Simulation summary

crystal  space group  case  theory  remark  result  measured
Ba-Pt-In-Sn compound Ba2Pt4InSn  No. 164  neutral antisite Sn on the Pt sublattice (Sn(Pt)) (next to 3 Pt and 3 Sn), 32-atom cell, from the pure elements  r²SCAN+SOC  doubtful: it includes the strain energy of another functional's geometry  energy of formation 0.6 eV  -
Heusler GdAu2In  -  -  DFT-PBEsol  -  mean atomic volume 21 Å^3/atom  volume = 20.89 Å³/atom (diffraction)
ordered Ge0.5Si0.5O2  No. 65  H at the O position (H(O)) (next to 1 Ge and 2 Si), 1 in 16  MACE-MPA-0 (machine-learned potential)  -  substitution energy 4.8 eV  -
aluminum diboride (AlB2)  No. 191  Au at the Al position (Au(Al)), 12.5% Au  DFT (LDA)  -  near-Fermi-level density of states (DOS, window half-width ≈ 0.4 eV) 0.152 states/eV per atom  -
Ni-Tl compound NiTl6  No. 123  -  DFT-r2SCAN  doubtful: the k-mesh, or the interpolation on it, may be too coarse  a-axis lattice constant 4.635 Å; length of lattice vector c 8.716 Å  -
Ir-Rh compound Ir5Rh4  No. 71  (001) facet, 5.7 Å film  DFT-r2SCAN  -  surface formation energy 3.0 J/m²  -
Y-Sc compound YSc8  No. 139  (110) facet, 6.9 Å film  DFT-PBEsol  -  WF 3.0 eV  -
Y6ZnSe5 (yttrium zinc selenide)  No. 12  (010) facet, 18.2 Å film  DFT-r2SCAN  -  average nearest-neighbor distance ⟨d_NN⟩ 2.821 Å; geometric slab thickness excluding atomic radii 16.53 Å; shortest interatomic distance d_min 2.683 Å  -
CaMgPd2Si2  P-3m1  Au substituting for Pd, 1 in 18  optB86b-vdW  doubtful: it includes the strain energy of another functional's geometry  substitution energy 0.5 eV  -
Pd-Zn-Bi compound Pd9ZnBi2  No. 123  -  DFT (LDA)  -  ΔH_f -0.3 eV atom⁻¹  -
Cd3O2S  No. 9  Zn at the Cd position (Zn(Cd)) (next to 3 O), 1 in 18  DD-r²SCANH  -  theoretical maximum gap around the Fermi energy 1.456 eV; theoretical HOMO-LUMO energy gap ΔE_HL 1.456 eV  -
ordered AgTe0.5S0.5  No. 36  (100) facet, 11.1 Å film  DFT-r2SCAN  -  surface formation energy 0.3 J/m²  -